First-principles data

Ti2NbSi2 (P4/mbm), +3% uniaxial strain along [110] by HSE12s+SOC -> electronic DOS in a window of about ±0.2 eV centered on the Fermi energy 0.357 states/eV per atom, strain energy E_s 12.12 meV/atom, uniaxial stress (tension positive) 8.447 GPa
V₃WSi₂C₂ (P3m1), on the lattice of V3WAl2C2 by DFT (r2SCAN) -> average nearest-neighbor distance ⟨d_NN⟩ 2.215 Å, mean bond length between the Si site and its 12 nearest neighbours 2.808 Å
Cd2PtAg (P4/mmm) by rev-vdW-DF2 (remark: doubtful: it includes the strain energy of another functional's geometry) -> enthalpy of formation -0.17 eV atom⁻¹
Zn₃S₂Te (I-4m2), +1.2% biaxial strain in the (001) plane by DFT (r2SCAN) -> strain energy E_s 1.566 meV/atom, average in-plane normal stress (+ tensile, − compressive) 1.003 GPa
GaAl3SbAs3 (R3m) by DFT (PBEsol) -> bulk elastic modulus 66 GPa
PtTe (R-3m), +0.8% biaxial strain in the (0001) plane by rVV10 -> V/N 24.6 Å3/atom; vs observed: unstrained PtTe (R-3m): volume = 22.65 Å³/atom (diffraction)
Zn₆S₅Se (R3m) by DFT (r2SCAN) -> enthalpy of formation -0.96 eV atom⁻¹
K₂Li₂PtO₄ (C2/m) by DFT (r2SCAN) -> a 11.77 Å, unit-cell parameter b 3.254 Å, unit-cell edge length c 5.970 Å, theoretical density 5.383 g/cm^3, average nearest-neighbor distance ⟨d_NN⟩ 2.069 Å, cell angle beta (conventional cell) 108.7 degrees